According to HSE06, vacancy-ordered double perovskite Cs2ZrBr6 (Fm-3m) has a calculated bandgap of 3.84 eV. Experiment gives Cs2ZrBr6 (Fm-3m) an optical gap of 3.76 eV (nanostructure, UV-visible absorption onset).